Calculations on marcasite-type iron diselenide with PBEsol yield a theoretical Eg (direct) of 0.898 eV. Calculations on ordered CdS0.5Te0.5 (space group P3m1) ((0001) biaxial strain, ε = +3%) with PBEsol (remark: doubtful: the gap is so narrow that the bands may be crossed or inverted) yield a theoretical Eg of 0.12 eV. Calculations on a free-standing 2D crystal of ordered Sn0.5Ge0.5Bi2Se2Te2 with PBEsol (remark: doubtful) yield an E_vac − E_VBM of 4.94 eV. Calculations on Zr2MgO5 (space group Cmcm) with rigid-ion Morse (force field) yield a lowest ω_opt(Γ) (< 0 if imaginary) of 64.50 cm-1. With PET-OMat-S (machine-learned potential), we obtain for ordered In0.5Ga0.5As0.5Sb0.5 (space group R3m) (+1.5% biaxial strain in (0001), no Poisson relaxation) a strain energy Es of 4.727 meV/atom and an average in-plane normal stress (+ tensile, − compressive) of 1.628 GPa. Calculations on lanthanum zirconium oxide (space group Fd-3m) (-1% strain applied along the [110] axis) with PBEsol yield a density ρ of 6.167 g/cm^3, an average nearest-neighbor distance of 2.154 Å, a minimum distance from O to its nearest neighbors of 2.085 Å, a maximum first-shell bond length around oxygen of 2.326 Å and an avg. transverse strain εT of 0.276 %. As measured, unstrained La2Zr2O7 (pyrochlore, Fd-3m) has a density of 6.0941 g/cm³ (ceramic, theoretical density from XRD cell, X-ray lattice parameter). With LAK, we obtain for cinnabar-type mercuric selenide (space group P3_221) a theoretical Eg of 1.03 eV. Experiment gives HgSe (F-43m) a band gap of 0.0 eV (zero-gap material). Calculations on ordered Si0.5Ge0.5 (space group Ama2) (constrained to the SiSn lattice) with PBEsol yield a theoretical Eg of 0.00 eV. In the lab, Si0.5Ge0.5 (alloy, amorphous) shows an optical gap of 1.45 eV (film, hydrogenated a-Si,Ge:H, about 50 at.% Ge, glow discharge, Tauc plot). With PBE, we obtain for barium manganese arsenide (space group I4/mmm) (FM) a formation enthalpy of -0.59 eV per atom. With PBE+D3(BJ), we obtain for SnZrHf2Te8 (space group P2/m) an average distance from the Te site to its 3 nearest neighbors of 2.904 Å. With PBEsol, we obtain for GaAl3P4 (space group Cc) a reciprocal of the direction-averaged inverse hole effective mass of 0.304 m_0. With PBE, we obtain for Rb2MnSe2 (space group Ibam) a density ρ of 3.718 g/cm^3, an average nearest-neighbor distance of 2.952 Å, a cell parameter a of 7.370 Å, a unit-cell parameter b of 13.89 Å, a lattice parameter c of 6.699 Å and an average distance from the Se site to its 2 nearest neighbors of 2.576 Å. When Rb2MnSe2 (Ibam) is measured, a = 7.352, b = 13.711, c = 6.574 Å (diffraction, on the paper's own axes). Calculations on SnPbO2 (space group P4mm) ((001) biaxial strain, ε = +1.2%) with HSE06@PBE yield a theoretical Eg of 1.38 eV. With PW91, we obtain for cubic strontium hafnium oxide a theoretical Eg of 3.71 eV. In experiments on it, the band gap is 6.1 eV (cubic perovskite). Calculations on Na6AsPSe8 (space group P-4) ((001) biaxial strain, ε = +0.75%) with PBE yield a strain energy Es of 0.224 meV/atom and an average in-plane normal stress (+ tensile, − compressive) of 0.238 GPa. With PET-OMAD-S (machine-learned potential), we obtain for Hf3P2S3 (space group P-62m) a volume per atom of 18.7 Å^3/atom. Calculations on HgAgO (space group F-43m) with PBE yield a formation enthalpy of 0.07 eV per atom. Calculations on RbNaLi2O2 (space group Pmn21) (+2.4% uniaxial strain along [001]) with r²SCAN yield an average electron effective mass of 0.49 m_0. With PET-OMat-S+D3(BJ) (machine-learned potential), we obtain for MoSeTe (space group R3m) a bulk modulus K of 58 GPa. With PBEsol, we obtain for SrB6 (space group Pm-3m) (-0.8% uniaxial strain along [110]) a density ρ of 3.492 g/cm^3, an average nearest-neighbor distance of 1.884 Å, a minimum distance from B to its nearest neighbors of 1.688 Å, a maximum first-shell bond length around boron of 1.756 Å and an avg. transverse strain εT of 0.213 %. As measured, unstrained SrB6 (Pm-3m) has a density of 3.39 g/cm³. With TPSS, we obtain for ordered Cd0.25Zn0.75S (space group P3m1) an average electron effective mass of 0.18 m_0. Calculations on MgSiN2 (space group R3m) (-1.5% biaxial strain in the (0001) plane) with HSE06@PBE yield a theoretical Eg (direct) of 3.001 eV. In experiments on MgSiN2 (Pna21), the smallest direct gap is 6.35 eV (film, optical transmittance). Calculations on CsCl-type LaAg (space group Pm-3m) (+2% biaxial strain in (001), no Poisson relaxation) with PET-MAD-S 1.6 (machine-learned potential) yield a strain energy Es of 6.711 meV/atom and an average in-plane normal stress (+ tensile, − compressive) of 1.906 GPa. Calculations on InAl7N8 (space group Pm) with PBEsol0 yield a theoretical Eg of 4.46 eV. With GFN1-xTB (tight binding), we obtain for ordered InP0.25As0.75 (space group R3m) (-1.2% strain applied along the [11-20] axis) a strain energy Es of 0.586 meV/atom and a uniaxial tensile stress (negative in compression) of -0.569 GPa. With LDA, we obtain for TiMo3Se4Te4 (space group Pm) a DOS within ~0.4 eV of EF of 0.498 states/eV per atom. Calculations on titania-II (space group Pbcn) with LDA (remark: doubtful) yield an average electron effective mass of 1.93 m_0. Experiment gives TiO2 (anatase, I41/amd) an electron mass of 1 m_e (approximate). With PET-OMat-S (machine-learned potential), we obtain for NiCo2Nb3Si3 (space group P3m1) a volume per atom of 15.3 Å^3/atom. With PBE, we obtain for YMnBi2 (space group I4/mmm) (+1.5% biaxial strain in the (100) plane) a volume per atom of 26.5 Å^3/atom. With HSE06@PBE, we obtain for rhombohedral potassium niobium oxide (pressure: 6 GPa) a theoretical Eg of 3.80 eV. With PBE, we obtain for lanthanum scandium oxide (space group P3m1) an average electron effective mass of 0.97 m_0. Calculations on silver chromium disulfide (space group C2/m) ((001) biaxial strain, ε = -2.4%) with PBEsol yield a theoretical Eg of 0.38 eV.